DFT results

We ran optB88-vdW on tetragonal Sc2Al3 (P4/m) and found that its volume is 18.7 Å³/atom.
We ran r²SCAN on LiNbO3-type LiTaO3 and found that its volume is 10.5 Å³/atom. In the lab, it shows a volume of 10.56 Å³/atom (diffraction).
We ran HSE06 on cubic HfPdCuIn (F-43m) and found that its volume is 17.0 Å³/atom.
We ran r²SCAN on cubic Sr3InO (Pm-3m) (+1% (001) biaxial strain) and found that its volume is 28.3 Å³/atom.